Calculated properties

AuGaSe2 [No. 84] by DFT-LDA (remark: doubtful: it relaxed to a cell whose proportions differ from the given one's by over 8%) → volume per atom 26.8 Å³/atom
CsYHgBr6 [P312], at 1 GPa by GGA-PBEsol (remark: without LO-TO splitting) → highest optical phonon frequency at Γ 204 cm⁻¹
Cu2AuIn [No. 123] by HISS → volume per atom 15.5 Å³/atom
Mg5Hg3S8 [P3m1] by HSE06 hybrid DFT → theoretical lowest direct band-gap energy E_dir 1.660 eV
RuSi [No. 129] by PET-OMAD-S (machine-learned potential) → volume per atom 13.0 Å³/atom
Cd6Te5Se [P31m] by GGA-PBEsol (remark: doubtful) → mean high-frequency relative permittivity 8.627, direction-averaged lattice contribution to the thermal conductivity at 300 K 4.088 W/m·K, κph(300 K) perpendicular to the c axis 3.980 W/m·K, lattice thermal conductivity parallel to c (300 K) 4.303 W/m·K, average lattice thermal conductivity of the isotopically pure crystal at 300 K 4.127 W/m·K, mean long-wavelength refractive index 2.937
Mg2SiSe4 [No. 121] by MS-PBEl (remark: doubtful) → harmonic mean of the directional hole effective masses 1.401 m0
AgAlTe2 [R-3m], on the lattice of InAlTe2 by HSE06 hybrid DFT → theoretical band gap 0.00 eV [lab value: unstrained AgAlTe2 (I-42d): band gap 2.3 eV]
ordered Mg0.25Zn0.25Cd0.5Te0.5Se0.5 [No. 8] by LAK (remark: doubtful: it includes the strain energy of another functional's geometry) → ΔH_mix relative to MgZnCd2Te4 (Cm) and MgZnCd2Se4 (Cm) 31.91 meV/atom
Zn2HgAsI3 [No. 6] by DFT-LDA → volume per atom 32.2 Å³/atom
MgCd3B8 [P6/mmm] by r2SCAN meta-GGA → E_form 0.34 eV atom⁻¹
CuAgIn4 [No. 123] by SevenNet-l3i5 (machine-learned potential) → bulk modulus 49 GPa
CdCN2 [No. 122] by HSE06 hybrid DFT → unit-cell parameter a 9.874 Å, c 5.606 Å, ρ 3.706 g cm⁻³, average nearest-neighbor distance ⟨dNN⟩ 1.467 Å, shortest bond length from N to its first coordination sphere 1.221 Å, longest center-to-vertex distance in the N coordination polyhedron 1.221 Å
CaAuH3 [No. 160] by HSE06 hybrid DFT → theoretical band gap 1.02 eV
Fe3Co4Ge2 [No. 164] by PBEsol+SOC → total magnetic moment per atom 1.39 μB/atom
ordered In0.25Al0.75P0.5As0.5 [No. 115] by r2SCAN meta-GGA → volume per atom 22.9 Å³/atom